Heusler Ni2FeSi (Fm-3m): calculated and measured properties

Lattice constant a: calculated: DFT (PBEsol) 5.576 Å; DFT (PBE) 5.651 Å | expt.: 5.563 Å (X-ray diffraction)